DFT results

Calculations on AgY2AsTe2 in I-4m2 (on the lattice of AgIn2AsTe2) with PBEsol yield a theoretical energy band gap of 0.35 eV. Calculations on HgGaBr4 in P-1 (at 4.5 GPa) with GW (G₀W₀@r2SCAN) yield a theoretical energy band gap of 4.04 eV. With HSE06, we obtain for Li3As in P63/mmc a theoretical energy band gap of 1.17 eV. Calculations on t-zirconium oxide with r2SCAN yield a theoretical energy band gap of 4.57 eV. Experimentally, ZrO2 (P42/nmc) has a band gap of 5.78 eV (tetragonal, direct). With HSE06, we obtain for Ba2Au in Cmce a theoretical energy band gap of 0.00 eV. With revM06, we obtain for Zr₂N₂S in P3̄m1 a theoretical energy band gap of 3.09 eV. Experiment gives Zr2N2S (P63/mmc) an optical gap of 2.9 eV (film, nanostructure, 99 nm, ellipsometry). With HSE06, we obtain for YScAl2N4 in C2/m (-1.2% biaxial strain in the (010) plane) a theoretical energy band gap of 1.82 eV. With PBEsol, we obtain for GaTi₂N in R3̄m a theoretical energy band gap of 0.00 eV. With LDA, we obtain for SnTiZrS₆ in P3m1 (on the lattice of ZrTiSnSe6) a theoretical energy band gap of 0.34 eV. Calculations on Ga₃BNAs₃ in Cm with HSE06 yield a theoretical energy band gap of 0.00 eV. Calculations on 6H-ZnS in P63mc (at 3 GPa) with HSE06 yield a theoretical energy band gap of 3.49 eV. When ZnS (6H, P63mc) at ambient pressure is measured, the band gap is 3.84 eV. Calculations on Ca₄PCl₅ in C2/m with r2SCAN yield a theoretical energy band gap of 2.27 eV. With HSE06+D3(BJ), we obtain for Pt₃Se₄Te₂ in C2/m a theoretical energy band gap of 0.00 eV. With HSE12s, we obtain for CoAuNa₂O₄ in Cm a theoretical energy band gap of 4.01 eV. With PBEsol, we obtain for ZnMg₄S₅ in R3̄m a theoretical energy band gap of 1.77 eV. With HSE06, we obtain for wurtzite-kesterite ZnAg₂SiS₄ (-2% uniaxial strain along [001]) a theoretical energy band gap of 2.94 eV. Experimentally, unstrained ZnAg2SiS4 (monoclinic, Pc) has a band gap of 3.28 eV (direct).